First-principles data

## InGa3Sb2As2 in Amm2
r²SCAN results
average volume per atom: 27.2 Å3/atom

## monoclinic Hg2Zn2SeS2Te in #6
GGA-PBEsol results
average volume per atom: 25.0 Å3/atom

## tetragonal intermetallic Mo2IrRh in #123
HSE results
average volume per atom: 14.4 Å3/atom

## monoclinic BiIr2SbP2 in #4
r²SCAN results
average volume per atom: 19.3 Å3/atom

## orthorhombic intermetallic VW in #67
OFR2 results
average volume per atom: 14.5 Å3/atom

## rhombohedral Bi2Te3 in #166
r2SCAN+D3(BJ) results
average volume per atom: 35.0 Å3/atom
lab value: volume 33.87 Å³/atom (diffraction)

## orthorhombic SiC in #24, at a pressure of 20 GPa
GGA-PBEsol results
average volume per atom: 9.9 Å3/atom
lab value: SiC (R3m) at ambient pressure: volume 10.36 Å³/atom (diffraction)

## monoclinic HfSe3 (hafnium selenide) in #11
HSE06+D3(BJ) results
average volume per atom: 22.3 Å3/atom

## Nb5WC3N3 in P3m1
r²SCAN results
average volume per atom: 10.8 Å3/atom

## HfWCS in P-6m2
PET-MAD-S 1.6 (machine-learned potential) results
average volume per atom: 13.9 Å3/atom

## orthorhombic AlGa3AsSb3 in #25
DFT-LDA results
average volume per atom: 26.4 Å3/atom

## cubic intermetallic MgIrAgAl in #216
MS1 results
average volume per atom: 15.1 Å3/atom

## cubic intermetallic LiTiPtGa in #216
MS-B86bl results
average volume per atom: 14.2 Å3/atom

## rhombohedral HfSTe in #166
HSE06+D3(BJ) results
average volume per atom: 25.0 Å3/atom

## orthorhombic ScWO4 (scandium tungsten oxide) in #65
r²SCAN results
average volume per atom: 11.7 Å3/atom

## tetragonal ZrTaW2Ge2 (zirconium tantalum tungsten germanide) in #99
r²SCAN results
average volume per atom: 17.0 Å3/atom

## monoclinic BaSr2CaTe4 (barium strontium calcium telluride) in #10, ε_biax = +1% in the (100) plane
rev-vdW-DF2 results
average volume per atom: 37.8 Å3/atom

## orthorhombic intermetallic AgZn2Al in #59
PET-OMAD-S (machine-learned potential) results
average volume per atom: 15.1 Å3/atom

## ZrAu4 in I4/m
HSE results
average volume per atom: 18.0 Å3/atom

## rhombohedral intermetallic BaZn2Ni in #166
GGA-PBEsol results
average volume per atom: 21.7 Å3/atom

## tetragonal intermetallic Nb3Cu2 in #139
SevenNet-l3i5 (machine-learned potential) results
average volume per atom: 16.0 Å3/atom

## α-GeTe, at a pressure of 1.5 GPa
GGA-PBEsol results
average volume per atom: 25.4 Å3/atom
lab value: GeTe (Fm-3m) at ambient pressure: volume 26.81 Å³/atom (diffraction)

## cubic Li3Te (lithium telluride) in #221
r²SCAN results
average volume per atom: 18.3 Å3/atom

## trigonal TiMo2Se6 (titanium molybdenum selenide) in #156, ε_biax = -1.5% in the (0001) plane
DFT-LDA results
average volume per atom: 19.4 Å3/atom